Simulation summary

With r2SCAN meta-GGA, we obtain for LaMgAg (space group I4/mmm) a resistivity from phonons at 300 K (in the basal plane) of 81.21 μΩ cm, a resistivity from phonons at 300 K (along c) of 67.74 μΩ cm, an electron-phonon coupling constant λ of 0.736 and an electrons' mean free path at 300 K of 2.550 nm. With rev-vdW-DF2, we obtain for triclinic YSc3S8 (space group P1) a calculated band gap of 1.41 eV. With PET-OMAD-S (machine-learned potential), we obtain for monoclinic ZrTaVSi6 (space group P2) (remark: without LO-TO splitting) a highest zone-center phonon of 405 cm-1. With DFT (PBEsol), we obtain for orthorhombic Ti4TaV3Mn2 (space group Amm2) (remark: doubtful: the cell and its end members may not have kept one structure) an energy of mixing from Ti2V2Mn and Ti2Ta2Mn in the I4/mmm structure of 24.15 meV/atom. With r2SCAN meta-GGA, we obtain for NiAs-type barium monoxide (space group P6_3/mmc) (-1% biaxial strain in the (10-10) plane) (remark: without LO-TO splitting) a highest zone-center phonon of 438 cm-1. Experimentally, unstrained BaO (Fm-3m) has a highest zone-centre phonon of 146 cm⁻¹ (infrared TO mode). With rMS-RPBEl, we obtain for rhombohedral ordered Ga0.8Al0.2As (space group R3m) an electron effective mass of 0.05 m_e. Calculations on monoclinic ordered PtSe1.5S0.5 (space group P2/m) with BEEF-vdW (remark: doubtful: it relaxed to a cell whose proportions differ from the given one's by over 8%) yield a formation energy of -0.34 eV/atom. Calculations on tetragonal BaAuZnGe2 (space group I4mm) with WC yield a density of states within about 0.2 eV of the Fermi level of 0.340 states/eV per atom. Calculations on cubic ZnPd2In (space group Fm-3m) with HSE06 hybrid DFT (remark: without LO-TO splitting) yield a highest zone-center phonon of 168 cm-1. With LDA+SOC, we obtain for tetragonal BaCo2Sn2 (space group I4/mmm) a magnetic moment of 0.14 μB/atom. With DSH, we obtain for cubic zinc(II) selenide (-1.5% uniaxial strain along [111]) a calculated band gap of 2.80 eV. As measured, unstrained ZnSe (zincblende, F-43m) has a band gap of 2.7 eV (298 K). With DFT-LDA, we obtain for tetragonal Ni2CuIn (space group P4/mmm) (remark: doubtful: it includes the strain energy of another functional's geometry) a formation energy of -0.08 eV/atom. With DFT (PBEsol), we obtain for tetragonal Zn2SnSe4 (space group I-4) (at 6 GPa) (remark: doubtful) a static dielectric constant of 12.7. Calculations on monoclinic Sn3Ge3S2Se2Te2 (space group Cm) with HSE06 hybrid DFT (remark: doubtful: it relaxed to a cell whose proportions differ from the given one's by over 8%) yield a hole mass (harmonic mean over directions) of 0.801 m_e and an energy of mixing from Ge3SSeTe and Sn3SSeTe in the Cm structure of 8.831 meV/atom. With DFT (PBEsol), we obtain for ScPd5As (space group P4/mmm) a bulk modulus of 170 GPa. Calculations on rhombohedral aluminum nitride (AlN) (space group R3m) (-1.6% uniaxial strain along [0001]) with rSCAN yield an energy relative to the unstrained cell of 3.533 meV/atom and a uniaxial stress, positive in tension of -6.717 GPa. With MACE-MPA-0 (machine-learned potential), we obtain for monoclinic MoNiSi2 (space group Cm) a lowest optical phonon at the zone centre (negative if imaginary) of 129.0 cm⁻¹. With r2SCAN meta-GGA, we obtain for tetragonal Ta2MoNi (space group P4/mmm) a density of 13.83 g/cm³, a mean distance to the nearest neighbour of 2.715 Å, a lattice constant a of 3.209 Å, a lattice constant c of 6.021 Å and a mean distance from the Mo site to its 14 nearest neighbours of 2.912 Å. Calculations on tetragonal Ca4ZnO5 (space group I4) (+1.8% shear strain between [001] and [110]) with HSE06 hybrid DFT yield a calculated band gap of 4.86 eV. Calculations on orthorhombic SrTiSi2O7 (space group Cmcm) with HSE12 yield a calculated smallest direct gap of 6.407 eV. Calculations on orthorhombic ordered HgSe0.75S0.25 (space group Amm2) (-4.5% uniaxial strain along [010]) with r2SCAN meta-GGA yield a volume of 29.7 Å³/atom. With vdW-DF-cx, we obtain for monoclinic Rh3Cu6InSn2 (space group C2/m) a density of states within about 0.4 eV of the Fermi level of 0.379 states/eV per atom. Calculations on tetragonal BaMgAg2Te2F2 (space group P4mm) with DFT (PBEsol) (remark: doubtful: the gap is so narrow that the bands may be inverted) yield a hole mass (harmonic mean over directions) of 0.552 m_e. Calculations on PtHgF6 (space group R-3) with r2SCAN+rVV10 yield a calculated band gap of 2.42 eV. Calculations on trigonal Cu2Sn (space group P-3m1) (on the lattice of Cu2Al) with PBEsol+D3 yield a calculated band gap of 0.00 eV. With r2SCAN+SOC, we obtain for tetragonal LiSrAs (space group P4/nmm) a calculated smallest direct gap of 1.126 eV. With DFT (PBEsol), we obtain for Bi2ScAlO6 (space group R-3) a formation energy of -2.28 eV/atom. With r2SCAN meta-GGA, we obtain for monoclinic BaHBr2 (space group P2/m) a lattice constant a of 5.462 Å, a lattice constant b of 5.502 Å, a lattice constant c of 7.765 Å, a density of 4.244 g/cm³, a mean distance to the nearest neighbour of 2.577 Å and a β of the conventional cell of 90.62 °. Calculations on cubic CrIr3 (space group Pm-3m) (+0.75% biaxial strain in the (110) plane) with PET-OMat-S (machine-learned potential) yield a volume of 14.1 Å³/atom. Calculations on CaPtSe6 (space group P-1) with HSE06 hybrid DFT yield a calculated smallest direct gap of 1.294 eV. Calculations on Ca2AlO4 (space group I4/mmm) with DFT (PBEsol) yield a formation energy of -2.79 eV/atom. With MS2, we obtain for hexagonal Mg3Rh2PtIn3 (space group P-62m) a formation energy of -0.47 eV/atom.